Simulation summary

DFT-r2SCAN run on HeW54 (P-4m2, tetragonal), spin polarization neglected finished: calculated band gap = 0.0 eV
DFT-HSE06 run on SnPdSe (P213, cubic) finished: calculated band gap = 0.0 eV
DFT-HSE06 run on Ba3Na4As4 (Immm, orthorhombic) finished: calculated band gap = 0.5 eV
DFT-HSE06 run on CdAg2GeTe3Se (Cm, monoclinic) finished: calculated band gap = 0.6 eV
G0W0 with spin-orbit coupling run on TiCaGeO5 (C2/c, monoclinic) finished: calculated band gap = 5.0 eV
DFT-r2SCAN run on NaLaTiO4 (P4/nmm) finished: calculated band gap = 3.0 eV
GW (G0W0 from r2SCAN) run on LiBS2 (I-42d, tetragonal) finished: calculated band gap = 4.0 eV
DFT-HSE06 run on Na4IrO4 (I4/m) finished: calculated band gap = 2.4 eV
DFT-HSE06 run on V2Ba3O7 (I4/mmm, tetragonal) finished: calculated band gap = 2.2 eV
GW (G0W0 from r2SCAN) run on β-GaS (P63/mmc), start: r²SCAN finished: calculated band gap = 2.7 eV; vs observed: band gap 2.53 eV
DFT-HSE06 run on BiAsTe3 (Pnma, orthorhombic) finished: calculated band gap = 1.1 eV
DD-r2SCANH with spin-orbit coupling run on chalcopyrite SnCdP2 (I-42d, tetragonal) finished: calculated band gap = 1.2 eV; vs observed: band gap 1.17 eV (chalcopyrite, 298 K, direct)
DFT-HSE06 run on Ag3PS4 (Pmn21, orthorhombic) finished: calculated band gap = 2.2 eV; vs observed: optical gap 2.43 eV (at room temperature, by diffuse reflectance)
DFT-HSE06 run on CaZn2N2 (P-3m1) finished: calculated band gap = 1.9 eV; vs observed: band gap 1.9 eV (crystalline CaZn2N2, powder, 300 K, optical absorption)
DFT-HSE06 run on Cu4Bi4Se9 (Pnma, orthorhombic) finished: calculated band gap = 1.0 eV
r2SCAN+rVV10 run on KSbO2 (C2/c, monoclinic) finished: calculated band gap = 2.2 eV